DFT results

crystal & space group & case & method & remark & result & experiment \\
\hline
B2 TaRu & No. 221 & - & PBE & - & density of states within about 0.2 eV of the Fermi energy 1.559 states/eV per atom; ⟨v$_F$⟩ 3.337 10⁵ m/s & - \\
NiPS3 & C2/m & - & PBE+D3(BJ) & - & cell parameter a 5.748 Å; cell parameter along the b axis 9.960 Å; c-axis length 6.446 Å; density 3.498 g/cm³; average nearest-neighbour interatomic distance 2.112 Å; conventional-cell β 107.1 deg & a = 5.812 Å (on the paper's own axes) \\
Ge$_2$SiN$_4$ & No. 160 & - & PBE & - & theoretical E$_g$ (direct) 1.910 eV & - \\
MoVTiN$_3$ & No. 156 & - & PET-OMAD-S (machine-learned potential) & - & volume per atom 9.2 Å^3/atom & - \\
TiNb2N3 & Immm & - & PBE & - & bulk modulus 298 GPa & - \\
Ti$_2$Sc$_2$O$_7$ & No. 12 & +1.5% (010) biaxial strain & rigid-ion Morse (force field) & - & energy relative to the unstrained structure 3.462 meV/atom; average in-plane stress (tensile positive) 2.787 GPa & - \\
Al$_3$Ga$_2$InN$_6$ & No. 8 & -2.4% (010) biaxial strain & PBE & - & conduction-band effective mass 0.23 m_e & - \\
HgGeSe2 & - & sheet & GLLB-SC & - & theoretical band gap E$_g$ 0.52 eV & - \\
PbO (plumbous oxide) & - & isolated sheet, uniaxial strain ε$_{yy}$ = +1.2%, y in-plane and ⊥ shortest lattice vector & r2SCAN & - & electron affinity (EA) 1.81 eV & - \\
AgInO & No. 12 & - & PBEsol & - & density 7.362 g/cm³; average nearest-neighbour interatomic distance 2.134 Å; cell parameter a 5.962 Å; cell parameter along the b axis 7.623 Å; c-axis length 9.488 Å; conventional-cell β 92.69 deg & - \\
LaNbO$_4$ (lanthanum orthoniobate) & No. 115 & using the YNbO$_4$ cell parameters & HSEsol & - & theoretical band gap E$_g$ 2.39 eV & LaNbO4 (C2/c): optical gap = 4.35 eV (from a fit that allows for excitons, at an unstated temperature, by diffuse reflectance, on a powder) \\
layered hexagonal scandium(III) nitride & - & - & PBEsol & without LO-TO splitting & highest-frequency Γ mode without LO–TO splitting 502 cm⁻¹ & ScN (Fm-3m): highest zone-centre phonon = 340.7 cm⁻¹ (film, spectroscopic ellipsometry) \\
Sn$_2$GeSi$_2$ & No. 160 & +1% (0001) biaxial strain & PET-MAD-S 1.6 (machine-learned potential) & - & volume per atom 26.8 Å^3/atom & - \\
MnFeCo & I4mm & - & vdW-DF-cx & - & magnetization M 0.00 μB/atom & - \\
PtAl & No. 198 & using the MgPt cell parameters & r2SCAN & doubtful & density of states within about 0.2 eV of the Fermi energy 0.203 states/eV per atom & - \\
B$_2$S$_3$ (boron trisulfide) & No. 167 & - & rev-vdW-DF2 & - & conduction-band effective mass 0.35 m_e & - \\